DFT results

We ran DFT-PBE on wurtzite CdTe (P63mc) (at 1 GPa) (remark: without LO-TO splitting) and found that its highest zone-center phonon frequency is 142 cm-1. Experiment gives CdTe (F-43m) at ambient pressure a highest zone-centre phonon of 141 cm⁻¹ (Raman scattering).
We ran DFT-PBE on GaSb2 (Pa-3) (remark: without LO-TO splitting) and found that its highest zone-center phonon frequency is 150 cm-1.